r²SCAN predicts that Ni2KSe3 (R-3m) (remark: without LO-TO splitting) has a highest zone-center phonon of 294 cm-1.
r²SCAN gives HfO5Cl2 (C222) (remark: without LO-TO splitting) a highest zone-center phonon of 860 cm-1.
r²SCAN+rVV10 predicts that PdLiKSb2 (Cmcm) (remark: without LO-TO splitting) has a highest zone-center phonon of 253 cm-1.
r²SCAN+rVV10 predicts that SnSrNa2S4 (Fmm2) (remark: without LO-TO splitting) has a highest zone-center phonon of 356 cm-1.
r²SCAN gives BiPbCsS3 (P3m1) (remark: without LO-TO splitting) a highest zone-center phonon of 254 cm-1.
r²SCAN+rVV10 gives Tl2ThSnTe4 (Imma) (remark: without LO-TO splitting) a highest zone-center phonon of 131 cm-1.
r²SCAN gives NaAlMo2O8 (C2/c) (remark: without LO-TO splitting) a highest zone-center phonon of 990 cm-1.
r²SCAN+rVV10 gives BiSbS2I2 (P2_1/m) (remark: without LO-TO splitting) a highest zone-center phonon of 321 cm-1.
r²SCAN+rVV10 gives GeAs4S4 (I4_1/a) (remark: without LO-TO splitting) a highest zone-center phonon of 389 cm-1.
r²SCAN gives AgSbP2Se6 (P2_1) (remark: without LO-TO splitting) a highest zone-center phonon of 478 cm-1.
r²SCAN+rVV10 predicts that rhombohedral WS2 (remark: without LO-TO splitting) has a highest zone-center phonon of 438 cm-1. When WS2 (P63/mmc) is measured, the highest zone-centre phonon is 438.3 cm⁻¹ (powder, 300 K, infrared reflectance).
r²SCAN predicts that Ti2Nd2O7 (I4/mmm) (remark: without LO-TO splitting) has a highest zone-center phonon of 936 cm-1.
r²SCAN gives Sc3IF8 (Amm2) (remark: without LO-TO splitting) a highest zone-center phonon of 597 cm-1.
r²SCAN predicts that TlRbI4 (I4mm) (remark: without LO-TO splitting) has a highest zone-center phonon of 159 cm-1.
r²SCAN gives Li7Na2As3 (P4/mmm) (remark: without LO-TO splitting) a highest zone-center phonon of 433 cm-1.
r²SCAN+rVV10 predicts that LuAlF6 (R-3) (remark: without LO-TO splitting) has a highest zone-center phonon of 635 cm-1.